formula  symmetry  case  method  result  measured
monoclinic MnV₃F₁₄  C2/m, monoclinic  -  r²SCAN  highest spin moment of any atom 4.510 μB  -
rhombohedral Li₇TaO₆  R3, rhombohedral  uniaxial [11̄00] strain of +1.5%  GGA-PBEsol  atomic volume 9 A^3/atom  -
monoclinic ordered In₀.₅Ga₀.₅As  Cm, monoclinic  Cm site ordering, fraction of unlike pairs = 56%  r2SCAN+rVV10  theoretical band gap Eg 0.3 eV  In0.5Ga0.5As (alloy, F-43m): band gap 0.81 eV
tetragonal HfO₂ (hafnium oxide)  P4₂/nmc, tetragonal  pressurized to 6 GPa  HSE06@PBE  theoretical band gap Eg 6.4 eV  HfO2 (monoclinic, P21/c) at ambient pressure: band gap 5.54 eV (single crystal, optical measurement quoted from earlier work)
ReMoO6  P4/nmm  -4.5% biaxial strain in the (001) plane, other dimensions held  r²SCAN  theoretical band gap Eg 0.0 eV  -
cubic CoAl₃  Pm3̄m, cubic  -  GGA-PBEsol  lattice parameter along the a axis 3.760 angstrom; density 4.369 g/cc; ⟨dNN⟩ 2.659 angstrom; distance from cobalt to the closest atom in its first coordination shell 2.659 angstrom; largest Co–ligand distance in the first coordination shell 2.659 angstrom  -
trigonal WTa₃N₄  P3̄m1, trigonal  -  SCAN  DOS within ~0.2 eV of EF 0.225 states/eV per atom  -
trigonal ordered W₀.₅Mo₀.₅N  P3̄m1, trigonal  shear strain of +1.5% between the [0001] and [11̄00] directions  GGA-PBE  ⟨dNN⟩ 2.175 angstrom; distance from molybdenum to the closest atom in its first coordination shell 2.177 angstrom; largest Mo–ligand distance in the first coordination shell 2.202 angstrom  -
Au9Ag2PdIn3  P3m1  -  GGA-PBE  atomic volume 21 A^3/atom  -
BaAg5  P6/mmm  on the lattice of BaSn5  GGA-PBE  DOS within ~0.2 eV of EF 0.432 states/eV per atom  -
pyrochlore Cd₂Re₂O₇  -  -  PET-OMat-S (machine-learned potential)  atomic volume 13 A^3/atom  volume 12.13 Å³/atom (diffraction)
alpha-ZrSi  Pnma  -1.5% biaxial strain in the (001) plane  GGA-PBEsol  lattice parameter along the a axis 6.841 angstrom; b-axis lattice constant 3.715 angstrom; c-axis lattice parameter 5.320 angstrom; density 5.862 g/cc; ⟨dNN⟩ 2.559 angstrom; distance from silicon to the closest atom in its first coordination shell 2.434 angstrom  ZrSi (Pnma): a = 6.968, b = 3.778, c = 5.291 Å (diffraction, on the paper's own axes); unstrained ZrSi (B27 orthorhombic, Pnma): density 5.56 g/cm³
orthorhombic ordered Sn₀.₅Ge₀.₁Si₀.₄  Imm2, orthorhombic  -  LDA  largest Sn–ligand distance in the first coordination shell 2.783 angstrom  -
tetragonal Be₃MnCoZn₃  P4̄m2, tetragonal  shear strain of +1.5% between the [110] and [001] directions  MACE-MPA-0 (machine-learned potential)  ΔE vs. the undeformed cell 0.763 meV/atom; shear stress σs 1.478 GPa  -
MgCdTe2  R3m  -  GGA-PBE  E_f -0.7 eV/atom  -
AgCd2AlO4  P2/m  on the lattice of AgCd2FeO4  GGA-PBEsol  theoretical band gap Eg 0.0 eV  -